DFT results

| Crystal | Symmetry | System | Theory | Remark | Result | experiment |
|---|---|---|---|---|---|---|
| Pt3Ti2CuAl6 | Cmmm | - | PET-OMat-S (machine-learned potential) | without LO-TO splitting | maximum zone-center phonon frequency (no LO-TO splitting) 377 cm^-1 | - |
| iron | Fm-3m | +1.5% strain applied along the [111] axis | GW (G0W0 from PBE) | doubtful: the k-mesh, or the interpolation on it, may be too coarse | electronic density of states near the Fermi level (within about 0.2 eV) 1.607 states/eV per atom | - |
| Mg3Y4Co2 | P2/m | +0.75% strain applied along the [100] axis | SevenNet-0 (machine-learned potential) | - | cell volume per atom 24.0 Å3/atom | - |
| LiAl2IO6 | R3 | - | HSE06 hybrid DFT | - | ρ_calc 4.686 g cm⁻³; mean NN distance 1.905 angstrom; lattice parameter a 5.147 angstrom; cell parameter along the c axis 13.15 angstrom; average distance from the Al site to its 6 nearest neighbors 1.926 angstrom | - |
| lithium orthovanadate | I-42m | - | DFT (PBEsol) | - | formation enthalpy -2.42 eV per atom | - |
| Pd4Cu3Sn2 | C2/m | (100) plane strained biaxially by +2% | BLYP | - | computed energy gap 0.00 eV | - |
| Bi2Si2O7 | Fd-3m | - | HSE06 hybrid DFT | - | cell volume per atom 10.9 Å3/atom | - |
| Sc2Al2GaN5 | R-3m | - | PET-OMat-S (machine-learned potential) | - | modulus of rigidity (Hill average) 124.2 GPa; Young's modulus E in the Hill approximation 311.9 GPa; C11 429.0 GPa; C12 127.8 GPa; C13 82.78 GPa; C33 468.7 GPa | - |
| Bi2LaAlO6 | R3 | - | r2SCAN meta-GGA | - | onset energy of strong light absorption (abs. coeff. 10/μm) 3.430 eV; spectral reflectance at 589 nm 18.48 %; index of refraction n for 589 nm light 2.508; optical constant k at λ = 589 nm 0.000; index of refraction n for 193 nm light 2.102; optical constant k at λ = 193 nm 1.514 | - |
| Ag5Cu | P4/mmm | - | DFT (PBEsol) | - | electronic density of states near the Fermi level (within about 0.2 eV) 0.270 states/eV per atom; modulus of rigidity (Hill average) 29.74 GPa; Young's modulus E in the Hill approximation 82.60 GPa; C11 168.3 GPa; C12 85.86 GPa; C13 117.0 GPa | - |
| InTlCl6 | R-3 | - | r2SCAN meta-GGA | - | modulus of rigidity (Hill average) 16.17 GPa; Young's modulus E in the Hill approximation 40.71 GPa; C11 44.46 GPa; C12 13.00 GPa; C13 21.49 GPa | - |
| cinnabar (mercury sulfide) | P3_221 | under 1 GPa | DFT-LDA | - | cell volume per atom 20.0 Å3/atom | HgS (P3221) at ambient pressure: volume 23.55 Å³/atom (diffraction) |